DFT results

Cu₂Mg₅V₂O₁₂ (C2/m, no. 12) was studied in hybrid DFT (HSE06), where its volume per atom equals 10.3 A^3/atom.

Within r2SCAN+U+rVV10, TiTaF₇ (C222₁, no. 20) is found to have a formation energy of -3.42 eV atom⁻¹.

Within r2SCAN+U, LaMnHfO₅ (P2₁/c, no. 14) is found to have a formation energy of -3.22 eV atom⁻¹.

La₂SbO₅ (P-1, no. 2) was studied in r2SCAN+rVV10, where its calculated band gap equals 3.28 eV.

Ru₂O₅ (Cmmm, no. 65) was studied in DFT (r2SCAN), where its maximum on-site magnetic moment equals 0.63 Bohr magnetons, its μ_0M_s equals 0.00 T, its modulus of the electron spin polarization P(E_F) equals 0.00 % and its energy of the lowest non-ferromagnetic order relative to the ferromagnetic state equals -23 meV per magnetic atom.

Within DFT (r2SCAN), the (111) Ti₄CrMnInAl surface (Pmm2, no. 25) is found to have a surface energy γ of 1.94 J/m^2.

Within DFT (r2SCAN), Ca₃Zr₄As₃ (Cmcm, no. 63) is found to have a net spin moment of 0.00 μ_B/atom.

Within hybrid DFT (HSE06), PdSeO₃ (P2₁/m, no. 11) is found to have a calculated min. direct gap of 3.14 eV and a calculated band gap in the presence of spin-orbit coupling of 2.70 eV. In experiments on PdSeO3 (P21/m), the optical gap is 2.71 eV (nanostructure, 2 layers, UV-vis absorption).

Within DFT (r2SCAN), the (-121) Al₂Ge₂O₇ surface (P-1, no. 2) is found to have a surface energy γ of 1.39 J/m^2.

LaCo₂F₇ (P2₁2₁2₁, no. 19) was studied in r2SCAN+U, where its calculated band gap equals 3.92 eV.

Within DFT (r2SCAN), Fe₂Ni₂Ir (I4/mmm, no. 139) is found to have a net spin moment of 1.68 μ_B/atom.

Within DFT (r2SCAN), Au₂Hf₂O₅ (P4/mbm, no. 127) is found to have a volumetric mass density of 11.26 g cm⁻³, a ΔE vs. competing phases of 280 meV per atom and a cohesive energy of 6.03 eV atom⁻¹.

ordered Sr₀.₅Ca₀.₅SiF₆ (R-3m, no. 166) (gap: G0W0, wavelength: 157, thickness: 500) was studied in r2SCAN with independent particles and G0W0's gap, where its spread of the absorption onset energy E_onset between polarisations equals 0.27 eV, its absorption coefficient at 157 nm equals 0.00 per μm, its photovoltaic efficiency limit for an absorber thickness of 500 nm equals 0.0 %, its independent-particle electronic dielectric constant equals 1.95 and its Abbe's number equals 194.6.

Within r2SCAN+U, by a search for non-collinear orders, MnHfN2 (P3m1) is found to have a net magnetisation with non-collinear spins allowed of 0.00 μB per formula unit.

TiWN₃ (Cmcm, no. 63) (ISPIN = 1) was studied in DFT (r2SCAN), where its volume per atom equals 11.3 A^3/atom.

Within DFT (r2SCAN), VPd₅Cu₂ (P4/mmm, no. 123) is found to have a volume per atom of 13.9 A^3/atom.

LiNbO3-type FeInO₃ was studied in r2SCAN+U, where its maximum on-site magnetic moment equals 3.93 Bohr magnetons, its μ_0M_s equals 0.00 T and its energy of the lowest non-ferromagnetic order relative to the ferromagnetic state equals -162 meV per magnetic atom.

GeW₂S₆ (C2, no. 5) was studied in r2SCAN+rVV10, where its formation energy equals -0.74 eV atom⁻¹.

Sc4SiS8 (F-43m) was studied in DFT (r2SCAN), where its formation energy equals -1.74 eV atom⁻¹.

Within r2SCAN+U, Zn2CoMnO4 (Pm) (remark: the magnetic order is undecided) is found to have a μ_0M_s of 0.24 T and an energy of the lowest non-ferromagnetic order relative to the ferromagnetic state of -85 meV per magnetic atom.

LiCr₃N₄ (P6₃/mmc, no. 194) was studied in DFT (r2SCAN), where its bulk modulus equals 239 GPa.

Within r2SCAN+rVV10, ZnRh2SiS6 (P21) is found to have a volumetric mass density of 4.50 g cm⁻³, a ΔE vs. competing phases of 36 meV per atom and a cohesive energy of 4.37 eV atom⁻¹.

Within HSE06 fit to orders, Monte Carlo, MnO (R-3m, no. 166) (transition: Néel) (remark: from a model that lacks a coupling along its rows) is found to have a Néel temperature from HSE06 energy mapping of 143 K. When MnO (rock-salt, Fm-3m) is measured, the Néel temperature is 116 K (neutron diffraction).

HfNbMn₃Al (P6₃mc, no. 186) was studied in DFT (r2SCAN), where its calculated band gap equals 0.00 eV.

AgAlF₅ (C2/c, no. 15) was studied in DFT (r2SCAN) (remark: the magnetic order is undecided), where its net spin moment equals 0.14 μ_B/atom.

Within DFT (r2SCAN), CaMg₅Bi₃ (C2/c, no. 15) is found to have a volume per atom of 28.4 A^3/atom.

ZrAu₂AsP (P2₁/m, no. 11) was studied in r2SCAN+rVV10, where its volumetric mass density equals 11.07 g cm⁻³, its ΔE vs. competing phases equals 49 meV per atom, its cohesive energy equals 4.63 eV atom⁻¹ and its Fermi-level density of states equals 0.23 per eV per atom.

NiFeO(PO4) (Pnma) was studied in r2SCAN+U, where its bulk modulus equals 153 GPa.

LuCo₃Cr₄O₁₂ (Im-3, no. 204) was studied in DFT (r2SCAN), where its volumetric mass density equals 6.53 g cm⁻³, its ΔE vs. competing phases equals 91 meV per atom and its cohesive energy equals 5.45 eV atom⁻¹.

Mn₂WO₇ (P3, no. 143) was studied in r2SCAN+U+rVV10, where its formation energy equals -1.92 eV atom⁻¹.

FeSn₂Ge (Cmce, no. 64) was studied in DFT (r2SCAN), where its volume per atom equals 20.7 A^3/atom.

La₂PtGe₂ (I4₁md, no. 109) (ISPIN = 1) was studied in DFT (r2SCAN), where its volumetric mass density equals 8.30 g cm⁻³, its cohesive energy equals 5.32 eV atom⁻¹ and its Fermi-level density of states equals 0.636 per eV per atom.